Calculated properties

Crystal	Symmetry	Case	experimental value	Theory	Remark	Result
GdSiO	C2/m	-	-	HSE06 hybrid DFT	-	max. atomic spin moment m_s 6.858 μ_B
FeF2	I4/mmm	-	FeF2 (rutile, P42/mnm): ordered moment = 4.05 μB (powder, for Fe, neutron diffraction)	HSE06 hybrid DFT	-	max. atomic spin moment m_s 3.708 μ_B
RbLiCoSe2	I-4m2	-	-	HSE06 hybrid DFT	not the ground state	max. atomic spin moment m_s 2.549 μ_B
LaCrCl2F4	I4/mmm	(101)-layered antiferromagnetic order	-	r2SCAN+rVV10	-	max. atomic spin moment m_s 2.531 μ_B; energy relative to the FM-initialized state -1.34 meV per Cr atom
Y2CoCuO6	R-3	-	-	GGA-PBEsol	-	max. atomic spin moment m_s 0.749 μ_B
Rb2BaIrO4	I-4m2	with the lattice vectors of K2BaIrO4	-	GGA-PBEsol	-	max. atomic spin moment m_s 1.533 μ_B
Sr4CrFeO6	C2/m	-1.6% [001] uniaxial strain	-	HSE06 hybrid DFT	-	max. atomic spin moment m_s 3.498 μ_B
Sr8RuIrO12	R-3	-	-	GGA-PBEsol	-	max. atomic spin moment m_s 1.572 μ_B
LiSc2OsO6	P2_1/c	(001) biaxial strain, ε_∥ = +1.5%, ε_⊥ = 0	-	r2SCAN meta-GGA	-	max. atomic spin moment m_s 2.131 μ_B; energy difference ΔE with respect to the unstrained lattice 4.995 meV atom⁻¹; direction-averaged in-plane stress σ_ip (positive for tension) 5.068 GPa
Na2Ni5Ge4O14	P-1	-	-	r2SCAN meta-GGA	-	max. atomic spin moment m_s 1.710 μ_B
β-Mn2V2O7	-	-	Mn2V2O7 (alpha, triclinic, P-1): ordered moment = 5.19 μB (single crystal, for Mn, 4 K, single-crystal neutron diffraction refinement)	GGA-PBEsol	doubtful: it relaxed to a cell whose proportions differ from the given one's by over 8%	max. atomic spin moment m_s 3.871 μ_B
MgVO3	Cmcm	-	-	mTASK	-	max. atomic spin moment m_s 1.159 μ_B
UGeO4	I4_1/amd	-	-	HSE06 hybrid DFT	-	max. atomic spin moment m_s 1.684 μ_B
PuCl3	P6_3/m	-	-	PBEsol+SOC	-	max. atomic spin moment m_s 4.643 μ_B; maximum absolute m_orb over all atomic sites 3.401 μ_B
AlB2-type MnB2	-	+1.12% [1-100]/[0001] shear strain	unstrained MnB2 (P6/mmm): ordered moment = 2.6 μB (for Mn, 77 K)	GGA-PBEsol	doubtful: the result may have an error that comes from the set-up or the analysis	max. atomic spin moment m_s 2.127 μ_B
stannite-type Cu2MnGeSe4	-	-	-	HSE06 hybrid DFT	-	max. atomic spin moment m_s 4.554 μ_B